| crystal | symmetry | case | method | remark | result | observed |
|---|---|---|---|---|---|---|
| BiSb | P21/m | - | LDA | - | isotropic shear modulus μ (Hill approximation) 23.02 GPa; aggregate Young's modulus Y (VRH) 58.51 GPa | - |
| Hf2 N4 Si1 | Fd-3m, no. 227 | - | r²SCAN | - | isotropic shear modulus μ (Hill approximation) 162.2 GPa; aggregate Young's modulus Y (VRH) 401.9 GPa; single-crystal elastic constant C11 467.1 GPa; single-crystal elastic constant C12 151.5 GPa; single-crystal elastic constant C44 165.2 GPa; ν (Hill average) 0.239 | - |
| La2 Nb1 O8 Ta1 | C2, no. 5 | - | MACE-MPA-0 (machine-learned potential) | - | isotropic shear modulus μ (Hill approximation) 44.40 GPa; aggregate Young's modulus Y (VRH) 117.6 GPa; ν (Hill average) 0.325; polycrystalline longitudinal sound velocity 5.083 km/s; polycrystalline transverse sound velocity 2.590 km/s; Debye characteristic temperature from elastic data 356.7 K | - |
| HfZrSnO6 | P3m1 | - | MACE-MPA-0 (machine-learned potential) | - | isotropic shear modulus μ (Hill approximation) 94.28 GPa; aggregate Young's modulus Y (VRH) 250.3 GPa; single-crystal elastic constant C11 374.6 GPa; single-crystal elastic constant C12 156.2 GPa; single-crystal elastic constant C13 208.4 GPa; single-crystal elastic constant C33 289.0 GPa | - |
| 4H-Si | P63/mmc | - | CHGNet 0.3.0 (machine-learned potential) | - | isotropic shear modulus μ (Hill approximation) 44.05 GPa; aggregate Young's modulus Y (VRH) 110.5 GPa; single-crystal elastic constant C11 134.0 GPa; single-crystal elastic constant C12 48.19 GPa; single-crystal elastic constant C13 40.66 GPa; single-crystal elastic constant C33 146.7 GPa | Si (Fd-3m): shear modulus = 65 GPa (single crystal, approximate), Young's modulus = 163 GPa (single crystal, listed for {111} crack plane) |
| Hg3 S1 Se1 Te1 | Imm2, no. 44 | - | Stillinger-Weber (force field) | - | isotropic shear modulus μ (Hill approximation) 17.11 GPa; aggregate Young's modulus Y (VRH) 46.18 GPa; ν (Hill average) 0.350; polycrystalline longitudinal sound velocity 3.025 km/s; polycrystalline transverse sound velocity 1.455 km/s; Debye characteristic temperature from elastic data 158.9 K | - |
| Bi1 Cl2 N2 Ta1 | Cmmm, no. 65 | - | SevenNet-l3i5 (machine-learned potential) | - | isotropic shear modulus μ (Hill approximation) 40.89 GPa; aggregate Young's modulus Y (VRH) 109.2 GPa | - |
| Al1 Cu2 Mo1 | P4/mmm, no. 123 | - | MACE-MPA-0 (machine-learned potential) | - | isotropic shear modulus μ (Hill approximation) 56.63 GPa; aggregate Young's modulus Y (VRH) 153.7 GPa; single-crystal elastic constant C11 259.6 GPa; single-crystal elastic constant C12 164.3 GPa; single-crystal elastic constant C13 164.7 GPa; single-crystal elastic constant C33 171.6 GPa | - |
| Bi1 La1 O6 Sc2 | P-3m1, no. 164 | - | MACE-MPA-0 (machine-learned potential) | - | isotropic shear modulus μ (Hill approximation) 53.44 GPa; aggregate Young's modulus Y (VRH) 141.2 GPa; single-crystal elastic constant C11 194.8 GPa; single-crystal elastic constant C12 109.4 GPa; single-crystal elastic constant C13 95.96 GPa; single-crystal elastic constant C33 193.1 GPa | - |
| ordered Zr0.75Hf0.25O2 | R-3m, no. 166 | - | SevenNet-0 (machine-learned potential) | - | isotropic shear modulus μ (Hill approximation) 96.10 GPa; aggregate Young's modulus Y (VRH) 252.9 GPa; single-crystal elastic constant C11 350.0 GPa; single-crystal elastic constant C12 151.5 GPa; single-crystal elastic constant C13 185.3 GPa; single-crystal elastic constant C33 314.9 GPa | - |
| Cr3 P1 | I-42m, no. 121 | - | PET-OMat-S (machine-learned potential) | - | isotropic shear modulus μ (Hill approximation) 98.00 GPa; aggregate Young's modulus Y (VRH) 256.2 GPa; single-crystal elastic constant C11 319.1 GPa; single-crystal elastic constant C12 204.3 GPa; single-crystal elastic constant C13 144.3 GPa; single-crystal elastic constant C33 367.9 GPa | - |
| Al3 As1 P2 | Cm, no. 8 | - | GFN1-xTB (tight binding) | - | isotropic shear modulus μ (Hill approximation) 35.31 GPa; aggregate Young's modulus Y (VRH) 90.58 GPa; maximum zone-centre phonon frequency ω_max of the modelled cell 401.0 cm^-1; energy relative to the Imm2 ordering 2.819 meV atom⁻¹ | - |
| Rh2 Sb1 | Fm-3m, no. 225 | - | MACE-MPA-0 (machine-learned potential) | - | isotropic shear modulus μ (Hill approximation) 48.42 GPa; aggregate Young's modulus Y (VRH) 130.9 GPa; single-crystal elastic constant C11 220.7 GPa; single-crystal elastic constant C12 110.6 GPa; single-crystal elastic constant C44 44.44 GPa; ν (Hill average) 0.352 | - |
| Al2 C3 Hf5 | R-3m, no. 166 | - | SevenNet-l3i5 (machine-learned potential) | - | isotropic shear modulus μ (Hill approximation) 73.50 GPa; aggregate Young's modulus Y (VRH) 187.9 GPa; single-crystal elastic constant C11 254.3 GPa; single-crystal elastic constant C12 100.6 GPa; single-crystal elastic constant C13 90.61 GPa; single-crystal elastic constant C33 208.1 GPa | - |
| zirconium dioxide (ZrO2) | I4/m, no. 87 | - | PET-OMat-S (machine-learned potential) | - | isotropic shear modulus μ (Hill approximation) 41.04 GPa; aggregate Young's modulus Y (VRH) 103.2 GPa; single-crystal elastic constant C11 121.0 GPa; single-crystal elastic constant C12 68.01 GPa; single-crystal elastic constant C13 24.47 GPa; single-crystal elastic constant C33 160.4 GPa | ZrO2 (monoclinic, P21/c): shear modulus = 96.5 GPa; ZrO2 (phase not stated): Young's modulus = 190 GPa (298 K) |
| RuPtCu2Al8 | C222 | - | MACE-MPA-0 (machine-learned potential) | - | isotropic shear modulus μ (Hill approximation) 51.74 GPa; aggregate Young's modulus Y (VRH) 138.1 GPa | - |
| Al2 O6 Sr1 Zr1 | P4/mmm, no. 123 | - | MACE-MPA-0 (machine-learned potential) | - | isotropic shear modulus μ (Hill approximation) 124.4 GPa; aggregate Young's modulus Y (VRH) 303.9 GPa; single-crystal elastic constant C11 319.3 GPa; single-crystal elastic constant C12 131.2 GPa; single-crystal elastic constant C13 97.28 GPa; single-crystal elastic constant C33 346.9 GPa | - |
| cubic strontium ferrate(IV) | - | - | SevenNet-0 (machine-learned potential) | - | isotropic shear modulus μ (Hill approximation) 45.25 GPa; aggregate Young's modulus Y (VRH) 120.2 GPa; single-crystal elastic constant C11 156.8 GPa; single-crystal elastic constant C12 96.09 GPa; single-crystal elastic constant C44 59.09 GPa; ν (Hill average) 0.328 | - |
| Al2 Cr1 N3 | Pmmn, no. 59 | - | MACE-MPA-0 (machine-learned potential) | not the ground state | isotropic shear modulus μ (Hill approximation) 109.4 GPa; aggregate Young's modulus Y (VRH) 271.0 GPa | - |
| fcc iron | Fm-3m, no. 225 | - | SevenNet-0 (machine-learned potential) | not the ground state | isotropic shear modulus μ (Hill approximation) 53.96 GPa; aggregate Young's modulus Y (VRH) 108.1 GPa; single-crystal elastic constant C11 48.50 GPa; single-crystal elastic constant C12 29.99 GPa; single-crystal elastic constant C44 138.6 GPa; ν (Hill average) 0.002 | Young's modulus = 120 GPa (austenite (fcc), 1185 K, dynamic technique), C11 = 154 GPa (fcc, 1428 K), C12 = 122 GPa (fcc, 1428 K), C44 = 77 GPa (γ (fcc), single crystal, 1428 K, adiabatic, approximate); Fe (Im-3m): shear modulus = 80 GPa (average value for common material); Fe (α): Poisson's ratio = 0.29 (298 K, isotropic solid) |
| O4 Pb1 Sn2 Zn1 | I4mm, no. 107 | - | SevenNet-l3i5 (machine-learned potential) | - | isotropic shear modulus μ (Hill approximation) 14.58 GPa; aggregate Young's modulus Y (VRH) 38.56 GPa; ν (Hill average) 0.323; polycrystalline longitudinal sound velocity 2.949 km/s; polycrystalline transverse sound velocity 1.509 km/s; Debye characteristic temperature from elastic data 189.9 K | - |
| TlInSe2 | I4/mcm | - | GGA-PBE | - | isotropic shear modulus μ (Hill approximation) 10.74 GPa; aggregate Young's modulus Y (VRH) 27.85 GPa; single-crystal elastic constant C11 33.82 GPa; single-crystal elastic constant C12 15.03 GPa; single-crystal elastic constant C13 11.40 GPa | C11 = 42.11 GPa (single crystal, ultrasonic pulse-echo overlap), C12 = 12.59 GPa (single crystal, ultrasonic pulse-echo overlap), C13 = 8.93 GPa (single crystal, ultrasonic pulse-echo overlap) |
| HfSi3C4 | P3m1 | - | GFN1-xTB (tight binding) | - | isotropic shear modulus μ (Hill approximation) 42.22 GPa; aggregate Young's modulus Y (VRH) 116.6 GPa; single-crystal elastic constant C11 310.8 GPa; single-crystal elastic constant C12 101.3 GPa; single-crystal elastic constant C13 80.34 GPa | - |
| Al1 In1 N3 Sc1 | P3m1, no. 156 | ordered P3m1 structure with 25% unlike-atom pairs | PET-OMAD-S (machine-learned potential) | - | isotropic shear modulus μ (Hill approximation) 123.3 GPa; aggregate Young's modulus Y (VRH) 307.3 GPa; maximum zone-centre phonon frequency ω_max of the modelled cell 678.1 cm^-1; energy per atom referenced to the P-3m1-ordered phase with 33% unlike pairs -3.073 meV atom⁻¹; ν (Hill average) 0.246; polycrystalline longitudinal sound velocity 7.849 km/s | - |